Compound & Space group & System & Functional & Remark & Result & experiment \\
\hline
Ir-Pd compound IrPd & P4/mmm, no. 123 & - & MACE-MPA-0 (machine-learned potential) & - & energy of mixing from Pd and Ir in the Fm-3m structure 195.7 meV/atom & - \\
HfTi2Nb2C2N3 & Imm2, no. 44 & - & PBE & - & density of states within about 0.4 eV of the Fermi level 0.395 states/eV per atom & - \\
Si4Ge2CSn & P3m1, no. 156 & - & PBEsol & - & energy of formation 0.41 eV/atom & - \\
SnSi4C3Ge2 & Cm & neutral Ge-on-Si antisite (site 2 of 4), 30-atom cell & r2SCAN+D3(BJ) & - & density of states within about 0.4 eV of the Fermi level 0.114 states/eV per atom & - \\
vacancy-ordered double perovskite Cs2PtBr6 (110) surface & Fm-3m, no. 225 & 7.5-Å-thick slab & BLYP & - & computed smallest direct gap 1.623 eV & bulk Cs2PtBr6 (Fm-3m): optical gap 1.88 eV (powder) \\
thortveitite (Sc2Si2O7) & C2/m, no. 12 & - & PBE & - & volume 11.8 Å³/atom & volume 11.47 Å³/atom (diffraction) \\
VMoN2 & P63/mmc & - & r2SCAN & - & density of states within about 0.4 eV of the Fermi level 0.416 states/eV per atom & - \\
YTh3 & Pm-3m & (111) surface, 11.5 Å film & r2SCAN & - & surface energy 1.00 J/m2 & - \\
ordered In0.5Ga0.5N (100) surface & Pmn2_1, no. 31 & 10.0-Å-thick slab & PBEsol & - & electron affinity 4.68 eV & - \\
alpha-WB & I41/amd & (110) surface, 6.6 Å film & PBE & doubtful: it includes the strain energy of another functional's geometry & surface energy 2.34 J/m2 & - \\
InGa2Al3As2P4 & P1, no. 1 & - & HSE06 & - & computed widest gap near the Fermi level 2.040 eV; computed gap between filled and empty levels 2.040 eV & - \\
Heusler VMn2Al (110) surface & - & 8.2-Å-thick slab & PBE & doubtful & work function 4.74 eV & - \\